Computed values

With HSE06 with spin-orbit coupling where it matters, we obtain for alpha-stannous sulfide an electron effective mass of 0.25 mₑ. In experiments on it, the electron mass is 0.45 m_e (orthorhombic, density-of-states).

With HSE06, we obtain for MgSi10N14 (space group No. 11) a calculated minimum vertical gap between the valence and conduction bands of 3.68 eV.

With r²SCAN+rVV10, we obtain for YTh2Sn2S3(1 1 2) (space group No. 139) a γ_surf of 1.0 J m-2.

With r2SCAN, we obtain for KAu2Zn2 (space group I4/mmm) a mean atomic volume of 22 Å^3/atom.

With r2SCAN, we obtain for Cu4Ti11S24 (space group R-3) a magnetization M of 0.0 Bohr magnetons per atom.

Calculations on W2ReC3 (space group No. 187) with r2SCAN yield a rigidity modulus of 300 GPa and an E-modulus of 726 GPa.

Calculations on Nd3MoCr2B12 (space group C2/m) with HSE06 (remark: 4f levels left out) yield a calculated Eg of 0.0 eV.

Calculations on CaTi3W2Fe3Co2As6 (space group P3m1) (temperature: 300) with Boltzmann equation in PET-MAD, on a structure that the potential relaxed and DFT didn't yield a mean lattice thermal conductivity κL at 300 K (BTE, machine learning potential) of 8.07 W/(m K), a highest principal lattice thermal conductivity at 300 K from the Peierls–Boltzmann equation with a machine-learned force field of 10.39 W/(m K), a κL along the lowest-κ direction at 300 K (MLIP, BTE) of 3.42 W/(m K), a κL,max/κL,min at 300 K (MLIP, BTE) of 3.04, an average lattice thermal conductivity without isotope scattering at 300 K from the Boltzmann transport equation with a machine-learned interatomic potential of 8.14 W/(m K) and a mode-averaged relative phonon linewidth ⟨Γ/ω⟩ (MLFF + BTE, 300 K) of 0.66 %.

Calculations on CaNb2O4 (space group No. 57) with r²SCAN with independent particles and HSE06's gap, where absorption reaches 1 per μm (remark: by direct transitions alone, 0.24 eV above the indirect gap) yield a photon energy at α = 1 × 10⁴ cm⁻¹ of 2.38 eV.

Calculations on bismuth sesquioxide (space group No. 114) with r2SCAN (remark: without LO-TO splitting) yield a highest Γ-point phonon frequency of 634 cm^-1.

Calculations on scandium pyrosilicate (space group No. 14) with r2SCAN yield a rigidity modulus of 81 GPa and an E-modulus of 208 GPa. Experimentally, Sc2Si2O7 (beta (type C), C2/m) has a Young's modulus of 229 GPa (ceramic, 300 K, nanoindentation).

Calculations on Lu2HfZrAuTl3(1 1 0) (space group No. 99) with r2SCAN yield a work function Φ of 3.6 eV.